Ge3Si3N8 [R3], neutral N vacancy (next to 2 Ge and 1 Si), 28-atom cell
functional: AM05
computed largest energy gap near the Fermi level: 1.036 eV
computed E_LUMO − E_HOMO: 0.000 eV

orthorhombic MgZnSn4O10 [No. 38], Ga_Sn (site 1 of 2), site fraction 1/12
functional: DFT-PBE
computed largest energy gap near the Fermi level: 1.280 eV
computed E_LUMO − E_HOMO: 0.000 eV

monoclinic Zn2SnGeN4 [No. 7], Ga_Ge, site fraction 1/4
functional: r²SCAN+SOC
computed largest energy gap near the Fermi level: 1.242 eV
computed E_LUMO − E_HOMO: 0.000 eV

Na3LiI4 [P-43m], Cd substituting for Li, 1 in 4
functional: HSE06@PBE
computed largest energy gap near the Fermi level: 3.005 eV
computed E_LUMO − E_HOMO: 0.751 eV
net magnetic moment of the simulation cell (spin only): 1 Bohr magnetons
largest atomic spin magnetic moment: 0.192 Bohr magnetons

trigonal ordered Ga0.25Al0.75N [No. 156], Ga_i^{0}, biaxial ε_∥ = +3% on (0001), 32 atoms/cell
functional: PW91
computed largest energy gap near the Fermi level: 1.333 eV
computed E_LUMO − E_HOMO: 0.000 eV
experiment: Ga0.25Al0.75N (alloy, wurtzite, P63mc): band gap 5.25 eV (film, 300 K, deep-UV photoluminescence)

rhombohedral Ba2LaTaO6 [No. 148]
functional: PBE0@PBE
computed largest energy gap near the Fermi level: 6.080 eV
computed E_LUMO − E_HOMO: 6.080 eV

defect chalcopyrite zinc indium selenide, at a (001) biaxial strain of -1%
functional: DFT-HSE06
computed largest energy gap near the Fermi level: 1.975 eV
computed E_LUMO − E_HOMO: 1.975 eV
experiment: unstrained ZnIn2Se4 (defect chalcopyrite, I-4): band gap 1.82 eV (photoelectric)

Al2PAs [P-4m2], neutral O interstitial, 32-atom cell
functional: DFT-r2SCAN
computed largest energy gap near the Fermi level: 1.741 eV
computed E_LUMO − E_HOMO: 1.741 eV